{"formula": "CaAu2Cd", "sg": "Fm-3m", "xc": "PET-OMat-S (machine-learned potential)", "bulk modulus [GPa]": 62}
{"formula": "TiSi2O6", "sg": "C2", "xc": "HSE06", "calculated band gap [eV]": 6.03}
{"formula": "Co4GeSi", "sg": "P-6m2", "xc": "PBEsol", "calculated band gap [eV]": 0.00}
{"formula": "wurtzite CuH", "xc": "PBE", "lowest optical phonon at the zone centre (negative if imaginary) [cm⁻¹]": 87.54, "mean electronic relative permittivity": 12.93}
{"formula": "Sn2S3Se", "sg": "Cm", "xc": "HSE06@PBE", "calculated smallest direct gap [eV]": 1.447}
{"formula": "CaCrMoO6", "sg": "P312", "case": "cell parameters taken from CaTiMoO6", "xc": "PBEsol", "magnetic moment [μB per atom]": 0.22}
{"formula": "Pb2SnTiO6", "sg": "P4/mmm", "xc": "LDA", "electron effective mass [electron masses]": 0.68}
{"formula": "TmFeO3", "sg": "Cc", "xc": "PBE+U", "formation energy [eV per atom]": -2.92}
{"formula": "HfZr2VN4", "sg": "P4mm", "xc": "MACE-MPA-0 (machine-learned potential)", "volume [Å³ per atom]": 11.5}
{"formula": "rock salt HfC", "sg": "Fm-3m", "measured": "bulk modulus = 243 GPa (rock salt, single crystal, from measured single-crystal elastic constants)", "xc": "MACE-MPA-0 (machine-learned potential)", "bulk modulus [GPa]": 288}
{"formula": "FeCo", "sg": "P-6m2", "case": "on the lattice of FePd", "measured": "unstrained FeCo (CsCl type (B2), Pm-3m): saturation moment per atom = 2.35 μB (atomically ordered)", "xc": "PW91", "magnetic moment [μB per atom]": 2.32}
{"formula": "CuInPCl", "sg": "P2/m", "case": "under 3 GPa", "xc": "PET-MAD-S 1.6 (machine-learned potential)", "volume [Å³ per atom]": 18.9}
{"formula": "WSSe", "case": "2D sheet, both in-plane lattice constants changed by -1%", "xc": "HSE06", "remark": "doubtful: the step to a band edge, which was taken from another method's bands, may not hold here", "ionization energy [eV]": 6.17}
{"formula": "Ga4N3As", "sg": "P3m1", "case": "+1.5% axial strain in the [1-100] direction", "xc": "LDA", "mean transverse strain [%]": -0.403}
{"formula": "P2TaNbO8", "sg": "Pm", "xc": "HSE06@PBE", "calculated smallest direct gap [eV]": 3.362}
{"formula": "W3MoO12", "sg": "Amm2", "case": "+2.4% uniaxial strain along [010]", "xc": "PBE0@PBE", "calculated smallest direct gap [eV]": 2.576}
{"formula": "zinc blende ZnS", "measured": "band gap = 3.8 eV (cubic, single crystal)", "xc": "HSE03", "calculated band gap [eV]": 3.20}
{"formula": "Sr3ReH7", "sg": "P63/mmc", "case": "-1.5% uniaxial strain along [0001]", "xc": "PBEsol", "volume [Å³ per atom]": 14.9}
{"formula": "zinc blende GaAs", "sg": "F-43m", "case": "-0.8% axial strain in the [110] direction", "measured": "unstrained GaAs (sphalerite, F-43m): band gap = 1.43 eV (at Γ)", "xc": "r²SCAN0", "calculated smallest direct gap [eV]": 1.897}
{"formula": "Ge2HfTiO6", "sg": "Fm-3m", "case": "cell parameters taken from Sn2HfTiO6", "xc": "r2SCAN", "remark": "doubtful", "hole mass (harmonic mean over directions) [m_e]": 1.567}
{"formula": "Li2HfMoO6", "sg": "R3", "case": "-0.8% (0001) biaxial strain", "xc": "PBEsol", "volume [Å³ per atom]": 10.9}
{"formula": "MoSeTe", "sg": "P3m1", "case": "P3m1 ordering, 7% unlike pairs", "xc": "LDA", "volume [Å³ per atom]": 22.1}
{"formula": "quartz-type GaPO4", "measured": "band gap = 7.1 eV", "xc": "PBE0@PBE", "calculated band gap [eV]": 7.10}
{"formula": "cubic AlN", "sg": "F-43m", "measured": "AlN (F-43m): highest zone-centre phonon = 646 cm⁻¹ (film, infrared spectroscopic ellipsometry)", "xc": "MACE-MPA-0+D3(BJ) (machine-learned potential)", "remark": "without LO-TO splitting", "highest zone-center phonon [cm⁻¹]": 636}